First-principles data

When Sc2In [P63/mmc] (-2.4% biaxial strain parallel to (10-10)) is calculated with r2SCAN meta-GGA, the unit cell dimension c is 6.138 Å, the ρ_calc is 5.056 g cm⁻³, the mean nearest-neighbour (NN) spacing is 2.951 Å, the shortest In–neighbor distance in the first coordination shell is 2.891 Å, the longest In bond length in the first coordination shell is 3.379 Å and the lattice strain Δd/d0 of the (10-10) planes is 1.840 %. When unstrained Sc2In (P63/mmc) is measured, a = 5.05, c = 6.3 Å (powder). We ran DFT (PBE) on hcp Rh [P63/mmc] (+0.8% uniaxial strain along [11-20]) and found that its unit cell dimension c is 4.375 Å, its ρ_calc is 12.09 g cm⁻³, its mean nearest-neighbour (NN) spacing is 2.695 Å, its shortest Rh–neighbor distance in the first coordination shell is 2.695 Å, its longest Rh bond length in the first coordination shell is 2.746 Å and its average transverse strain is -0.220 %. Experiment gives unstrained Rh (ccp, Fm-3m) a density of 12.41 g/cm³ (293 K). We ran r2SCAN meta-GGA on KAu5 [P6/mmm] (remark: doubtful) and found that its unit cell dimension c is 4.508 Å. Measurements on it find a = 5.663, c = 4.483 Å (diffraction). We ran DFT (PBEsol) on ordered CdSe0.5Te0.5 [R3m] (remark: doubtful) and found that its unit cell dimension c is 21.80 Å. We ran DFT (PBEsol) on Zr3O [P6322] (-0.5% uniaxial strain along [11-20]) and found that its unit cell dimension c is 5.164 Å, its ρ_calc is 6.910 g cm⁻³, its mean nearest-neighbour (NN) spacing is 2.247 Å, its shortest Zr–neighbor distance in the first coordination shell is 2.245 Å, its longest Zr bond length in the first coordination shell is 2.254 Å and its average transverse strain is 0.173 %. Experiment gives Zr3O (P6322) a = 5.617, c = 5.185 Å (powder, doped, neutron diffraction). We ran DFT (PBE) on rhombohedral cesium germanium trichloride [R3m] (uniaxial strain ε = +0.75% along [1-100]) and found that its unit cell dimension c is 9.695 Å, its ρ_calc is 3.070 g cm⁻³, its mean nearest-neighbour (NN) spacing is 2.702 Å, its shortest Cs–neighbor distance in the first coordination shell is 3.874 Å, its longest Cs bond length in the first coordination shell is 3.986 Å and its average transverse strain is -0.216 %. Measurements on unstrained CsGeCl3 (hexagonal) find a density of 3.15 g/cm³ (298 K). We ran DFT (PBEsol) on Ga3Sc2AlPN5 [P3] (+1.5% biaxial strain parallel to (11-20)) and found that its unit cell dimension c is 5.408 Å, its ρ_calc is 4.381 g cm⁻³, its mean nearest-neighbour (NN) spacing is 2.001 Å, its shortest P–neighbor distance in the first coordination shell is 2.353 Å, its longest P bond length in the first coordination shell is 2.741 Å and its lattice strain Δd/d0 of the (11-20) planes is -1.194 %. When Mg2Pb3Se5 [I4/mmm] (uniaxial strain ε = -1.6% along [100]) is calculated with DFT (PBE), the unit cell dimension c is 29.46 Å, the ρ_calc is 6.619 g cm⁻³, the mean nearest-neighbour (NN) spacing is 2.798 Å, the shortest Mg–neighbor distance in the first coordination shell is 2.642 Å, the longest Mg bond length in the first coordination shell is 3.014 Å and the average transverse strain is 0.461 %. We ran DFT (PBE) on LaFeO3 [P3m1] (remark: doubtful) and found that its unit cell dimension c is 6.068 Å. We ran DFT (PBEsol) on Ni3Au3Sn2 [R-3m] (-1.5% biaxial strain parallel to (11-20)) and found that its unit cell dimension c is 23.26 Å, its ρ_calc is 13.29 g cm⁻³, its mean nearest-neighbour (NN) spacing is 2.571 Å, its shortest Sn–neighbor distance in the first coordination shell is 2.489 Å, its longest Sn bond length in the first coordination shell is 2.883 Å and its lattice strain Δd/d0 of the (11-20) planes is 2.130 %. We ran DFT-LDA on In2GaN3 [P-3m1] (+1.5% biaxial strain in the (10-10) plane) and found that its unit cell dimension c is 7.897 Å, its ρ_calc is 8.256 g cm⁻³, its mean nearest-neighbour (NN) spacing is 2.181 Å, its shortest Ga–neighbor distance in the first coordination shell is 2.093 Å, its longest Ga bond length in the first coordination shell is 2.211 Å and its lattice strain Δd/d0 of the (10-10) planes is -1.119 %. We ran r2SCAN meta-GGA on ordered Ge0.5Si2.5N4 [I-4] (+3% biaxial strain parallel to (100)) and found that its unit cell dimension c is 6.727 Å, its ρ_calc is 3.812 g cm⁻³, its mean nearest-neighbour (NN) spacing is 1.760 Å, its shortest N–neighbor distance in the first coordination shell is 1.741 Å, its longest N bond length in the first coordination shell is 1.855 Å and its lattice strain Δd/d0 of the (100) planes is -2.938 %. We ran DFT (PBEsol) on gamma2′-AuCd (remark: doubtful) and found that its unit cell dimension c is 5.002 Å. In the lab, AuCd (Pmma) shows a = 4.764, b = 3.154, c = 4.864 Å (diffraction, on the paper's own axes). We ran DFT (PBEsol) on Ba2AlTaO6 [P4/mmm] (+2% biaxial strain in the (100) plane) and found that its unit cell dimension c is 8.157 Å, its ρ_calc is 7.313 g cm⁻³, its mean nearest-neighbour (NN) spacing is 2.135 Å, its shortest Ta–neighbor distance in the first coordination shell is 1.975 Å, its longest Ta bond length in the first coordination shell is 2.039 Å and its lattice strain Δd/d0 of the (100) planes is -1.177 %. When Ti2HgO2 [P4mm] is calculated with DFT (PBE) (remark: doubtful), the unit cell dimension c is 5.875 Å. We ran DFT (PBEsol) on FeCo2 [R3m] (-3% biaxial strain in the (10-10) plane) and found that its unit cell dimension c is 10.69 Å, its ρ_calc is 9.043 g cm⁻³, its mean nearest-neighbour (NN) spacing is 2.332 Å, its shortest Fe–neighbor distance in the first coordination shell is 2.207 Å, its longest Fe bond length in the first coordination shell is 2.851 Å and its lattice strain Δd/d0 of the (10-10) planes is 2.514 %.